Formula  Symmetry  Case  Method  Remark  Result  measured
Cd₂CuGaSe₄  #8  -  GGA-PBE  -  heat of formation -0.51 eV/atom  -
ordered W₀.₅Mo₀.₅O₃  #31  (010) biaxial strain, ε = +1%  rev-vdW-DF2  -  average volume per atom 12.8 Å^3/atom  -
Cd₄Mg₂S₅Se  #156  -  MACE-MPA-0+D3(BJ) (machine-learned potential)  -  lowest zone-center optical phonon frequency (negative if imaginary) 19.04 cm^-1  -
O₂Ti  #154  (0001) biaxial strain, ε = +0.8%  GGA-PBE  -  cell parameter a 5.802 Å; unit-cell edge length c 6.257 Å; ρ_calc 2.181 g/cc; mean nearest-neighbour (NN) spacing 1.824 Å; shortest center-to-vertex distance in the Ti coordination polyhedron 1.824 Å; first-shell Ti bond distance (max.) 1.824 Å  unstrained O2Ti (rutile, P42/mnm): density = 4.24 g/cm³ (specific gravity of mineral)
zinc-blende ZnS  F-43m  -  r²SCAN+D3(BJ)  doubtful: it includes the strain energy of another functional's geometry  energy relative to the P63mc phase -0.32 meV atom⁻¹  -
B6P  R-3m  -  GGA-PBEsol  -  cell parameter a 5.971 Å; unit-cell edge length c 11.79 Å; ρ_calc 2.622 g/cc; mean nearest-neighbour (NN) spacing 1.762 Å  a = 5.99, c = 11.84 Å (rhombohedral), density = 2.6 g/cm³ (crystal or theoretical maximum density)
Mg₅O₆Zn  #10  -  HSE06@PBE  -  theoretical band gap 5.25 eV  -
AlO₃Y  #62  under uniaxial strain of -2% in the [001] direction  GGA-PBEsol  -  cell parameter a 5.362 Å; unit-cell parameter b 7.409 Å; unit-cell edge length c 5.059 Å; ρ_calc 5.416 g/cc; mean nearest-neighbour (NN) spacing 1.962 Å; shortest center-to-vertex distance in the Y coordination polyhedron 2.225 Å  AlO3Y (orthorhombic, Pnma): density = 5.35 g/cm³ (single crystal, undoped); AlO3Y (perovskite, Pnma): a = 3.68 Å (cubic or pseudocubic cell, on the paper's own axes)
InGa2Sb3  C2221  -  MACE-MPA-0 (machine-learned potential)  -  average volume per atom 31.8 Å^3/atom  -
As₃Ga₂In  #186  -  GGA-PBE  -  average volume per atom 25.7 Å^3/atom  -
Ir₃La  #166  P = 12 GPa  DFT-LDA  -  average volume per atom 17.1 Å^3/atom  -
ordered WSe₁.₇₅S₀.₂₅  #8  -3% (001) biaxial strain, out-of-plane dimension fixed  GGA-PBE  doubtful  m_e* 0.40 mₑ  -
ordered Hf₀.₅Zr₀.₅Mn₂  #186  ferromagnetic  GGA-PBE  doubtful  heat of formation -0.25 eV/atom  -
TeSe5  C2  C2 order with 33% unlike pairs  MS2  -  theoretical band gap 0.41 eV  -
Au₂Ti  #139  (001) biaxial strain, ε = -0.8%  GGA-PBEsol  -  magnetic moment per atom 0.10 Bohr magnetons per atom  -
GeHg₂O₅Sn  #156  -  r²SCAN+D3(BJ)  -  cell parameter a 3.054 Å; unit-cell edge length c 16.17 Å; ρ_calc 8.550 g/cc; mean nearest-neighbour (NN) spacing 2.148 Å  -
O₃SrZr  #74  -  GGA-PBEsol  doubtful  harmonic average of the effective mass of holes over crystal directions 2.233 mₑ  -
MgCdSn2O6  Pmn21  -  GGA-PBE  doubtful  harmonic average of the effective mass of holes over crystal directions 1.948 mₑ  -
GaTe  -  sheet, +1.5% biaxial strain in its plane  MACE-MPA-0+D3(BJ) (machine-learned potential)  -  strain energy 3.627 meV atom⁻¹; average in-plane stress (tensile positive) 1.038 N/m  -
Ca₂HP  #156  -  GGA-PBE  doubtful  harmonic average of the effective mass of holes over crystal directions 1.721 mₑ  -
Br₅CoCs₃  #140  ferromagnetic  GGA-PBEsol  -  theoretical band gap 0.69 eV  -
Pb3CdTe4  P4/mmm  -  GFN1-xTB (tight binding)  -  average volume per atom 29.9 Å^3/atom  -
O₅TaV  #11  +4.5% [100]/[010] shear strain  AM05  -  harmonic average of the effective mass of holes over crystal directions 2.495 mₑ  -
CdGeN₂  #156  -  SevenNet-l3i5 (machine-learned potential)  -  lowest zone-center optical phonon frequency (negative if imaginary) 91.85 cm^-1  -
CdMnTe₂  #8  under uniaxial strain of +3.6% in the [010] direction  GGA-PBEsol  -  maximum local spin moment 4.124 μB; strain energy 4.641 meV atom⁻¹; uniaxial stress (+ tensile, − compressive) 1.316 GPa  -
ordered Ge₀.₂₅Si₀.₇₅  #8  -  GGA-PBE  -  cell parameter a 10.89 Å; unit-cell parameter b 3.911 Å; unit-cell edge length c 12.91 Å; ρ_calc 2.844 g/cc; mean nearest-neighbour (NN) spacing 2.378 Å; interaxial angle β in the conventional cell 90.77 degrees  -
ScFeGe  P-62m  +0.5% biaxial strain in the (10-10) plane  GGA-PBE  -  density of electronic states g(E) within roughly 0.2 eV on either side of the Fermi level 1.011 states/eV per atom; spin polarization near the Fermi level -47.81 %; maximum local spin moment 2.049 μB; strain energy 0.313 meV atom⁻¹; avg. in-plane stress (+ = tension) 0.784 GPa  unstrained ScFeGe (hexagonal Fe2P-type, P-62m): ordered moment = 0.53 μB (single crystal, for Fe, 4 K, single-crystal neutron diffraction)
GeSi₅W₃  #8  +4.5% [001]/[010] shear strain  GGA-PBE  doubtful  density of electronic states g(E) within roughly 0.2 eV on either side of the Fermi level 0.121 states/eV per atom  -
Ba2CaWO6  I4/m  -1.2% biaxial strain in the (110) plane  PET-OMAD-S (machine-learned potential)  -  average volume per atom 14.4 Å^3/atom  unstrained Ba2CaWO6 (I4/m): volume = 14.81 Å³/atom (diffraction)
BiNaS₂  #123  -  PBE+D3(BJ)  -  average volume per atom 22.3 Å^3/atom  -
Ge₂InScTe₅  #156  (0001) biaxial strain, ε = +1%  DFT-LDA  -  N(E_F) 0.111 states/eV per atom  -
wurtzite MgO  -  (101̄0) biaxial strain, ε = -2%  PET-OMAD-S (machine-learned potential)  without LO-TO splitting  top zone-centre optical mode 544 cm^-1  unstrained MgO (rocksalt, Fm-3m): highest zone-centre phonon = 396 cm⁻¹ (single crystal, 300 K, infrared spectroscopic ellipsometry)